LaYNi2Te5 (C2)
functional: r2SCAN+rVV10
D_calc: 7.00 g/cm3
energy relative to competing phases: 56 meV atom⁻¹
atomisation energy per atom: 4.46 eV per atom
density of states at the Fermi level: 0.25 per eV per atom

Ba3 In1 N4 Sc1 (#14)
functional: DFT-r2SCAN
atomic volume: 20.1 Å^3/atom

K2 Na1 O3 Sc1 (#67), (010) slab
functional: DFT-r2SCAN
surface energy γ: 0.70 J m-2

ScIrH6 (R-3m)
functional: DFT-r2SCAN
remark: the crystal is unstable
average H₂ desorption energy for complete release: 0.07 eV per molecule

Ni2 V1 (#63)
functional: DFT-r2SCAN
formation enthalpy: -0.21 eV per atom

K6 Mg1 Pb1 S12 Sc4 (#10), start: r²SCAN
functional: derived from DFT (r2SCAN)
band gap of the r2SCAN starting point for G0W0: 0.80 eV

Si1 Zr2 (#194)
functional: the learned potential PET-MAD, at its own relaxed structure and not DFT's
V0 (MLIP-relaxed structure): 19.11 Å^3/atom
formation energy ΔEf with structures relaxed and evaluated by a machine-learned interatomic potential: -0.593 eV per atom
ΔE_MLIP vs. competing phases (all phases MLIP-relaxed): 248 meV atom⁻¹
experimental value: Si1 Zr2 (I4/mcm): volume = 19.39 Å³/atom (diffraction), formation enthalpy = -210 kJ/mol (298 K)

H4 O4 Pt1 Th3 (#123)
functional: DFT-r2SCAN
formation enthalpy: -2.30 eV per atom

Sc2 Si1 Te5 (#12)
functional: r2SCAN+rVV10
atomic volume: 30.5 Å^3/atom

Al4 N5 Y1 (#65)
functional: DFT-r2SCAN
formation enthalpy: -1.50 eV per atom

B1 Cr5 (#139)
functional: DFT-r2SCAN
atomic volume: 12.1 Å^3/atom

Al1 Os3 Tc4 (#187)
functional: DFT-r2SCAN
D_calc: 14.57 g/cm3
energy relative to competing phases: 167 meV atom⁻¹
atomisation energy per atom: 6.69 eV per atom
density of states at the Fermi level: 0.66 per eV per atom